Simulation summary

| Formula | Space group | Case | Functional | Remark | Result | lab value |
|---|---|---|---|---|---|---|
| cubic AgNbO₃ | - | in the AgWO₃ lattice | DFT-PBEsol | - | mean nearest-neighbour distance 2.109 angstrom; mean distance d_avg of the 6 nearest atoms from the Nb site 1.948 angstrom | - |
| Ba₂BiTaO₆ | Pmm2 | - | DFT-PBE | - | unit-cell parameter a 4.079 angstrom; unit cell dimension b 8.041 angstrom; c 5.572 angstrom; ρ_calc 6.911 g/cm^3; mean nearest-neighbour distance 2.140 angstrom; shortest Bi nearest-neighbour distance 2.207 angstrom | - |
| MnFeAl₂Sn₂ | P4̄m2 | -1.2% equibiaxial strain in (001) | AM05 | - | magnetization M 0.37 Bohr magnetons per atom | - |
| cubic SrTiO₃ | Pm3̄m | +0.8% equibiaxial strain in (001) | hybrid DFT (HSE06) | - | calculated E_g^dir 3.593 eV | unstrained SrTiO3 (perovskite, Pm-3m): smallest direct gap = 3.75 eV (ellipsometry) |
| BiInBr₆ | - | isolated sheet, biaxially strained in plane by +1.2% | DFT-PBEsol | - | E_vac − E_VBM 7.12 eV | - |
| Co2Ni | Cm | - | DFT (r2SCAN) | - | calculated bandgap energy 0.00 eV | - |
| Fe₆CuSn₄ | R3̄m | pressurized to 20 GPa | DFT-PBEsol | - | unit-cell parameter a 5.081 angstrom; c 19.65 angstrom; ρ_calc 9.905 g/cm^3; mean nearest-neighbour distance 2.437 angstrom; shortest Fe nearest-neighbour distance 2.402 angstrom; longest Fe–X distance (X = first-shell neighbor) 2.678 angstrom | - |
| t-Te | - | uniaxial strain ∥ [11̄00]: +3% | r2SCAN+D3(BJ) | - | lowest zone-center optical phonon frequency (negative if imaginary) 87.59 cm^-1 | - |
| BaAl₂ZrO₆ | P4/mmm | - | DFT-PBE | doubtful | hole conductivity effective mass (directional harmonic mean) 1.961 m0 | - |
| Cs₂SnI₆ double perovskite | - | uniaxial strain ∥ [111]: -0.75% | TPSS | - | calculated bandgap energy 0.37 eV | - |
| SnSiC2 | P-4m2 | - | vdW-DF-cx | - | formation energy per atom 0.38 eV/atom | - |
| InScO3 | R3c | - | DFT-PBEsol | - | calculated E_g^dir 2.873 eV | - |